At the PBEsol level, orthorhombic AlNbO4 (aluminum niobium oxide) (Imm2) ((001)-plane biaxial strain: +3%) shows a volume per atom of 16.9 Å3/atom.

At the LDA level, Ge3Sn (P-4m2) (-2% biaxial strain in the (100) plane) shows a volume per atom of 24.7 Å3/atom.

At the GFN1-xTB (tight binding) level, trigonal ordered W0.5Mo0.5SSe (P3m1) ((0001)-plane biaxial strain: +3%) shows a volume per atom of 19.1 Å3/atom.

According to RPBE, rock-salt LaP (Fm-3m) (+1.2% biaxial strain in the (001) plane) has a volume per atom of 29.0 Å3/atom. Experimentally, unstrained LaP (Fm-3m) has a volume of 27.18 Å³/atom (diffraction).

At the EAM (force field) level, orthorhombic CoAg intermetallic (Pmma) shows a volume per atom of 14.3 Å3/atom.

At the PET-OMAD-S (machine-learned potential) level, rhombohedral ordered GeSe0.5Te0.5 (R-3m) shows a volume per atom of 23.6 Å3/atom.

At the PBE level, trigonal YbMg2SbBi (P3m1) shows a volume per atom of 29.3 Å3/atom.

At the PET-OMat-S (machine-learned potential) level, trigonal ordered Cd0.5Zn0.5S0.5Se0.5 (P3m1) shows a volume per atom of 24.9 Å3/atom.

According to SevenNet-0 (machine-learned potential), CsCl-type GaCo ((110)-plane biaxial strain: +1%) has a volume per atom of 12.1 Å3/atom. In experiments on unstrained GaCo (Pm-3m), the volume is 11.98 Å³/atom (diffraction).

According to PBE, RuCo2Si6 (P-3m1) has a volume per atom of 13.6 Å3/atom.

According to PBE+D3(BJ), TaW2MoS8 (P-6m2) (+0.5% biaxial strain in the (0001) plane) has a volume per atom of 17.8 Å3/atom.

According to PET-OMAD-S (machine-learned potential), trigonal AlTlPAs (P3m1) has a volume per atom of 24.8 Å3/atom.

According to MACE-MPA-0 (machine-learned potential), rock-salt YSb has a volume per atom of 30.1 Å3/atom. In experiments on it, the volume is 29.28 Å³/atom (diffraction).

According to GFN1-xTB (tight binding), hexagonal Co2Si (cobalt silicide) (P63/mmc) (pressure: 8 GPa) has a volume per atom of 10.6 Å3/atom. Measurements on Co2Si (Pnma) at ambient pressure find a volume of 10.89 Å³/atom (diffraction).

At the PBE level, tetragonal CsLiZnF4 (cesium lithium zinc fluoride) (P4/mmm) (pressure: 6 GPa) shows a volume per atom of 15.0 Å3/atom.

According to PBEsol+D3, rhombohedral Bi2S3 (bismuth sulfide) (R-3m) has a volume per atom of 24.5 Å3/atom. In the lab, Bi2S3 (Pnma) shows a volume of 25.11 Å³/atom (diffraction).